| compound | symmetry | case | method | computed bandgap energy [eV] | lab value |
|---|---|---|---|---|---|
| TaNO | C2/m | -0.8% biaxial strain in the (100) plane | HSE06 | 3.46 | unstrained TaNO (C2/m): band gap 2.03 eV (powder, optical) |
| TaWMo4RhIr | Pmm2 | - | HSE06 | 0.00 | - |
| PdZrF6 | R-3 | at 3 GPa | PBEsol+DMFT | 4.40 | - |
| C<sub>8</sub>H<sub>5</sub>ClN<sub>4</sub> | P-1 | +0.5% biaxial strain in the (001) plane | rVV10 | 2.51 | - |
| C4H5N3O5 | P-1 | - | r2SCAN+D3(BJ) | 2.82 | - |
| CsLuO<sub>2</sub> | R-3m | - | r2SCAN0 | 4.79 | - |
| CBrAs | R3m | -1.5% biaxial strain in the (0001) plane, other dimensions held | r2SCAN+D3(BJ) | 3.01 | - |
| ordered HgGe<sub>0.5</sub>Si<sub>0.5</sub>As<sub>2</sub> | P1 | - | HSE06 | 0.00 | - |
| NbIrSi | Pnma | on the lattice of ZrIrSi | rSCAN | 0.00 | - |
| β-silicon carbide | - | - | PBE0 | 3.06 | band gap 2.2 eV (3C, 298 K) |
| Ti<sub>2</sub>ZnBr<sub>4</sub> | C2/m | - | HSE06 | 0.55 | - |
| alpha-carbon tetrafluoride | - | - | PBEsol+D3 | 11.59 | - |
| AuAgCl<sub>6</sub> | P312 | at 1 GPa | HSE06 | 1.13 | - |
| HfGeSi<sub>2</sub>O<sub>8</sub> | Pm | - | HSE06 | 3.71 | - |
| LiCu2TaSeS3 | Cm | - | sX-LDA | 2.54 | - |
| ordered Cd<sub>2</sub>SnS<sub>1.5</sub>Te<sub>1.5</sub> | P3m1 | - | r2SCAN | 0.00 | - |